DFT results

crystal, symmetry, system, functional, remark, result, measured
AgZrS2, R3m, on the lattice of LiZrS2, PBEsol, -, calculated bandgap 0.0 eV, -
FeS2, Pnnm, lattice parameters set to FeSe2 values, PBEsol, -, bulk modulus B 53 GPa, "unstrained FeS2 (pyrite, Pa-3): bulk modulus = 142.7 GPa (298 K, adiabatic, from single-crystal constants)"
GeMgO3Zn, P3m1, lattice parameters set to MgCdZnO3 values, HSE06, -, calculated lowest direct bandgap 2.622 eV, -
BeCd3Se2Te2, P3m1, -, PBE, -, electron effective mass 0.08 m_e, -
CNNb2, P-3m1, -, PBEsol, without LO-TO splitting, top zone-centre optical mode 729 cm-1, -
CdCl2, P-4m2, -, LDA, -, energy relative to the R-3m phase 104.4 meV/atom, -
AlLa2O6Ru, P4/mmm, under 4 GPa, PBE, -, N(E) within ~0.2 eV of EF 0.349 states/eV per atom, -
Ir5La, P6/mmm, -, r2SCAN+SOC, -, N(E) within ~0.2 eV of EF 1.192 states/eV per atom, -
Hf2ZrVN4, Pmm2, -, MACE-MPA-0 (machine-learned potential), -, cell volume per atom 11 Å³ per atom, -
WMoO6, P4mm, "+1.5% biaxial strain in the (001) plane, other dimensions held", PBE, -, mean nearest-neighbor separation 1.835 Å; largest O–ligand distance in the first coordination shell 1.935 Å, -
CdSSeZn, P3m1, -, HSE06@PBE, -, calculated lowest direct bandgap 2.013 eV, "Cd0.5Zn0.5S0.5Se0.5 (wurtzite, P63mc): band gap = 2.45 eV (film, 300 K, optical transmission)"
CuBiH4, R-3m, -, MS2, -, N(E) within ~0.2 eV of EF 0.246 states/eV per atom, -
ordered In0.5Al0.5Sb, P3m1, -, PET-MAD-S 1.6+D3(BJ) (machine-learned potential), -, cell volume per atom 32 Å³ per atom, -
Bi2O2Se, I4/mmm, "biaxial ε∥ = +3.6%, (110) plane", PBE, -, lowest optical phonon frequency at Γ (imaginary shown as negative) -59.09 cm-1, -
Mn3Se2, P4mm, shear strain of +2.25% between the [100] and [001] directions, PBEsol, -, N(E) within ~0.2 eV of EF 0.766 states/eV per atom; spin polarization near the Fermi level -29.76 %; largest single-site spin moment (m_max) 2.492 μB; strain energy per atom 0.997 meV/atom; shear stress 0.934 GPa, -
Mg3ZnO4, C2/c, -, PBE, -, cell volume per atom 10 Å³ per atom, -
AsBr4Cu, C2/m, -, HSE06, -, calculated lowest direct bandgap 1.510 eV, -
Ge2Si2TiZr, C2, -, BLYP, -, N(E) within ~0.2 eV of EF 0.367 states/eV per atom, -
Ge3O8Zr, P-4m2, -, r²SCAN, -, cell volume per atom 10 Å³ per atom, -
Nb2Ru9Ta, Cmmm, "(100) plane strained biaxially by +1.6%, remaining dimensions unchanged", r²SCAN, -, N(E) within ~0.4 eV of EF 1.132 states/eV per atom; strain energy per atom 14.72 meV/atom; average in-plane stress (tensile positive) 10.15 GPa, -
C4Ge4PbSi7, P3m1, under 5 GPa, LAK, -, calculated bandgap 0.0 eV, -
CdO6Ta2, P4_2/mnm, -, SevenNet-l3i5 (machine-learned potential), -, bulk modulus B 184 GPa, -
CdPbSSe, R3m, under 1 GPa, revPBE+D3(BJ), -, electron effective mass 0.22 m_e, -
AgI4Sc, P2/m, -, PBE+D3(BJ), -, lowest optical phonon frequency at Γ (imaginary shown as negative) 24.52 cm-1, -